GW (G0W0@LDA) gives rutile-type MgH₂ (shear strain of +6.75% between the [001] and [100] directions) a calculated band gap of 5.31 eV.

When unstrained Sr3NSb (Pm-3m) is measured, the band gap is 1.15 eV (powder, diffuse reflectance). DFT-HSE06 gives antiperovskite Sr₃NSb (space group Pm3̄m, no. 221) (+2.4% (111) biaxial strain, out-of-plane dimension fixed) a calculated band gap of 0.97 eV.

DFT-PBEsol predicts that AlBP₂ (space group P4̄m2, no. 115) (external pressure of 10 GPa) has a calculated band gap of 0.21 eV.

PBE0 gives InI (space group Cmcm) (at 1 GPa) a calculated band gap of 1.70 eV.